First-principles data

We ran PBEsol+SOC on a sheet of PtSe2 and found that its ionization potential is 5.52 eV.
We ran r2SCAN+rVV10 on rhombohedral CoNiSi4 in R-3m, No. 166 and found that its density of states within about 0.4 eV of the Fermi level is 0.175 states/eV per atom.
When tetragonal NaCuBr2 in P4/mmm, No. 123 is calculated with WC, the volume is 21.3 Å³/atom.
As measured, unstrained C (graphite, P63/mmc) has a highest zone-centre phonon of 1587 cm⁻¹ (single crystal, E1u mode, infrared-active). We ran GFN1-xTB (tight binding) on graphite (carbon) in P6_3/mmc, No. 194 (-2.4% equibiaxial strain in (0001), other strain components zero) (remark: without LO-TO splitting) and found that its highest zone-center phonon is 1663 cm-1.
We ran DFT-PBEsol on tetragonal Sr2TiPbO6 in I4/m, No. 87 (remark: doubtful) and found that its hole mass (harmonic mean over directions) is 2.282 m_e.
We ran GLLB-SC on antifluorite disodium selenide in Fm-3m, No. 225 (remark: doubtful) and found that its hole mass (harmonic mean over directions) is 1.082 m_e.
When orthorhombic HfWTiN3 in Imm2, No. 44 is calculated with DFT (LDA) (remark: doubtful: it includes the strain energy of another functional's geometry), the formation energy is -1.56 eV/atom.
We ran WC on rhombohedral barium hypomanganate in R-3m, No. 166 and found that its largest spin moment on one atom is 1.546 μB.
Experimentally, unstrained WO3 (P21/c) has a volume of 13.24 Å³/atom (diffraction). We ran DFT-PBEsol on monoclinic tungstia in P2_1/c, No. 14 (under uniaxial strain of +2% in the [010] direction) and found that its volume is 13.9 Å³/atom.
In the lab, GeSe (Fm-3m) shows a = 5.73 Å (high-temperature cubic B1). In the lab, GeSe (Pnma) shows a density of 5.6 g/cm³. We ran DFT-PBEsol on rock-salt germanium(II) selenide and found that its density is 5.870 g/cm³, its mean distance to the nearest neighbour is 2.778 Å, its lattice constant a is 5.556 Å and its mean distance from the Ge site to its 6 nearest neighbours is 2.778 Å.
We ran HSEsol on orthorhombic HfZrGe2O8 in C222, No. 21 (in the HfZrMo2O8 lattice) and found that its theoretical band gap is 4.05 eV.
Experiment gives MgAg (Pm-3m) a bulk modulus of 64.8 GPa (beta', single crystal, 350 K, from single-crystal elastic constants). When B2 MgAg is calculated with DFT-PBEsol, the bulk modulus is 73 GPa.
When trigonal Si7C in P3m1, No. 156 (under uniaxial strain of -0.8% in the [11-20] direction) is calculated with DFT (r2SCAN), the density of states at the Fermi level is 0.061 states/eV per atom.
We ran DFT-PBE on D022 titanium trialuminide and found that its volume is 15.9 Å³/atom.
Measurements on ZrGeO4 (I41/a) find a bulk modulus of 238 GPa. When orthorhombic zirconium orthogermanate in Cmmm, No. 65 is calculated with DFT-PBE, the bulk modulus is 198 GPa.
When Al4TeSeS2 in P3m1 is calculated with PBE+D3(BJ), the density is 3.240 g/cm³, the mean distance to the nearest neighbour is 2.439 Å, the lattice constant a is 3.726 Å, the lattice constant c is 16.14 Å and the mean distance from the Al site to its 4 nearest neighbours is 2.473 Å.
We ran DFT-PBE on orthorhombic RbLaAl2Ge2 in Pmm2, No. 25 and found that its formation energy is -0.27 eV/atom.
When trigonal Y2Al3BN6 in P3m1, No. 156 is calculated with WC, the hole mass (harmonic mean over directions) is 0.907 m_e.
When orthorhombic CoCuAl2 in Cmme, No. 67 (+1.5% isotropic strain within the (001) plane) is calculated with DFT-PBEsol, the volume is 12.5 Å³/atom.
When tetragonal BaCaZr2O6 in P4/mmm, No. 123 (in the BaSrZr2O6 lattice) is calculated with LAK (remark: doubtful), the hole mass (harmonic mean over directions) is 1.362 m_e.
We ran DFT-PBEsol on orthorhombic MgZnCd2F8 in Immm, No. 71 and found that its lattice constant a is 6.549 Å, its lattice constant b is 6.962 Å, its lattice constant c is 6.989 Å, its density is 4.862 g/cm³ and its mean distance to the nearest neighbour is 2.040 Å.
We ran DFT (LDA) on rhombohedral ordered Ti0.6Zr0.4N in R-3m, No. 166 and found that its density of states within about 0.2 eV of the Fermi level is 0.383 states/eV per atom.
When trigonal Ga2AlSb3 in P3m1, No. 156 (-0.8% isotropic strain within the (0001) plane) is calculated with PET-OMAD-S (machine-learned potential), the volume is 28.4 Å³/atom.
We ran rigid-ion Morse (force field) on Ba3ZrTi2O9 in Pmm2 (-1% uniaxial strain along [001]) (remark: doubtful) and found that its volume is 13.5 Å³/atom.
We ran SevenNet-0 (machine-learned potential) on tetragonal HfSnO4 in P-4m2, No. 115 and found that its volume is 11.7 Å³/atom.
When Sr2TiSnO6 in P4/mcc is calculated with DFT-PBEsol, the formation energy is -2.79 eV/atom.
Measurements on unstrained AlPO4 (phase not stated) find an optical gap of 8.1 eV. We ran PBE+D3 on alpha-aluminium orthophosphate (-1.6% isotropic strain within the (11-20) plane) and found that its theoretical band gap is 6.00 eV.
When tetragonal LaCu2Si2 in I4/mmm, No. 139 (under uniaxial strain of +1.5% in the [110] direction) is calculated with PET-OMAD-S (machine-learned potential), the volume is 16.6 Å³/atom.
We ran DFT-PBEsol on AlB2-type titanium diboride (applied [0001]–[1-100] shear of +1.12%) (remark: without LO-TO splitting) and found that its highest zone-center phonon is 899 cm-1.
When AlVO4 in I41/a is calculated with DFT-PBEsol, the density is 4.005 g/cm³, the mean distance to the nearest neighbour is 1.754 Å, the lattice constant a is 4.523 Å, the lattice constant c is 11.51 Å and the mean distance from the Al site to its 8 nearest neighbours is 2.203 Å.
As measured, unstrained CePd2Si2 (I4/mmm) has a = 4.239, c = 9.889 Å (293 K, neutron powder diffraction). When tetragonal CePd2Si2 in I4/mmm, No. 139 (-2.4% isotropic strain within the (001) plane) is calculated with DFT-PBEsol, the lattice constant a is 4.033 Å, the lattice constant c is 10.24 Å, the density is 8.153 g/cm³, the mean distance to the nearest neighbour is 2.531 Å, the shortest distance from Si to its first shell of neighbours is 2.335 Å and the longest distance from Si to its first shell of neighbours is 2.451 Å.
When In4NI in P3m1 is calculated with DFT (LDA), the volume is 23.0 Å³/atom.